Simulation summary

Task: estimate the DFT-r2SCAN result for Ge4Ni7 [No. 44].
Answer: incompressibility 179 GPa

Task: estimate the r²SCAN+U result for FeGeO3 clinopyroxene [No. 15].
Answer: incompressibility 125 GPa
In the lab, FeGeO3 (phase not stated) shows a bulk modulus of 90 GPa.

Q: What does DFT-r2SCAN give for Hf3ZnO [Cmcm]?
A: The incompressibility is 161 GPa.

Q: What does DFT-r2SCAN give for ordered Ge0.125Si0.875 [No. 1]?
A: The incompressibility is 94 GPa.

Task: estimate the DFT-r2SCAN result for CoMn8 [No. 139].
Answer: incompressibility 92 GPa

Q: What does r²SCAN+U give for CoO3Ti [No. 161]?
A: The incompressibility is 194 GPa.

Q: What does r²SCAN+rVV10 give for antiperovskite OSnYb3?
A: The incompressibility is 73 GPa.

Q: What does DFT-r2SCAN give for BiInO4 [Cmmm]?
A: The incompressibility is 157 GPa.

Q: What does DFT-r2SCAN give for RbNaCdO2 [C2/m]?
A: The incompressibility is 41 GPa.

Q: What does DFT-r2SCAN give for polar corundum FeGaO3?
A: The incompressibility is 223 GPa.
Experiment gives it a bulk modulus of 223 GPa (powder, synchrotron X-ray diffraction in a diamond anvil cell).

Q: What does DFT-r2SCAN give for C2NTi3 [No. 71]?
A: The incompressibility is 276 GPa.

Task: estimate the r²SCAN+rVV10 result for In2SiTe [No. 122].
Answer: incompressibility 48 GPa

Task: estimate the r²SCAN+U result for γ-Cu2O7V2.
Answer: incompressibility 82 GPa
In the lab, it shows a bulk modulus of 67 GPa (give or take 8, at room temperature, by x-ray diffraction under pressure, on a single crystal).

Task: estimate the DFT-PBEsol result for Mo4Co2C [Fd-3m].
Answer: incompressibility 298 GPa

Q: What does DFT-r2SCAN give for SmCr4Al8 [I4/mmm]?
A: The incompressibility is 97 GPa.

Task: estimate the r²SCAN+U result for grattarolaite (Fe3O7P).
Answer: incompressibility 155 GPa

Q: What does DFT-r2SCAN give for BGe3Hf5 [No. 193]?
A: The incompressibility is 148 GPa.

Task: estimate the DFT-r2SCAN result for Ga5Mn2Sc [No. 123].
Answer: incompressibility 84 GPa

Q: What does DFT-r2SCAN give for NiAs-type PtSn [No. 194]?
A: The incompressibility is 146 GPa.

Task: estimate the r²SCAN+rVV10 result for hexagonal antiperovskite Ba3NSb [No. 194].
Answer: incompressibility 31 GPa

Q: What does DFT-r2SCAN give for Co2Mn3 [No. 213]?
A: The incompressibility is 119 GPa.

Task: estimate the DFT-r2SCAN result for La4Ru [No. 141].
Answer: incompressibility 31 GPa

Q: What does DFT-r2SCAN give for Ge2Ni3Sc [No. 194]?
A: The incompressibility is 142 GPa.

Task: estimate the r²SCAN+rVV10 result for BeHg3S4 [No. 121].
Answer: incompressibility 70 GPa